First-principles data

Q: What does HSE give for In(IO3)3 (R-3)?
A: The calculated bandgap is 4.53 eV.

Task: estimate the r²SCAN result for orthorhombic CoCu21Ge3 (Cmcm).
Answer: calculated bandgap 0.00 eV

Measurements on Cs2Ge3In6Te14 (P-3m1) find a volume of 37.08 Å³/atom (293 K, diffraction).
Task: estimate the r2SCAN+rVV10 result for trigonal Cs2Ge3In6Te14 (P-3m1).
Answer: volume 37.7 Å^3/atom

Q: What does r²SCAN give for SrGdScZrS6 (Pmc21)?
A: The maximum magnetic moment on an individual atom is 6.97 μ_B, the magnetization is 0.00 T and the lowest energy among non-FM spin configurations, referenced to FM is -2 meV per magnetic atom.

Task: estimate the HSE result for orthorhombic calcium metatantalate (carriers: electrons).
Answer: smallest HSE06 direct gap between the first and second conduction bands near the band edge (up to 5 eV) 0.10 eV

Q: What does GGA-PBEsol give for the (001) surface of Ta2MoHg (P4/nmm)?
A: The specific surface energy is 0.66 J/m^2.

Q: What does r2SCAN+rVV10 give for orthorhombic N4P2Sn (110) (Cmm2)?
A: The specific surface energy is 1.70 J/m^2.

Task: estimate the r²SCAN result for hexagonal Ir2Si3 (P63/mmc).
Answer: modulus of rigidity (G) 62 GPa and Young modulus 169 GPa

Q: What does r²SCAN give for the (100) surface of La6ZnSnN2 (Fm-3m)?
A: The specific surface energy is 0.82 J/m^2.

Task: estimate the a model fitted to full electron-phonon transport (PBEsol, on bands fitted to HSE06's, with spin-orbit coupling) result for monoclinic ordered W0.5Mo0.5Se2 (Pm) (carriers: electrons).
Answer: maximum n-type power factor (direction-averaged, from a model fitted to full matrix elements) 75 μW/(cm K²)

Task: estimate the r2SCAN+D4 result for GaSiTe (R-3m).
Answer: volume 26.7 Å^3/atom

Task: estimate the r²SCAN result for ZnAl2GeAs4 (Cmc21).
Answer: volume 22.7 Å^3/atom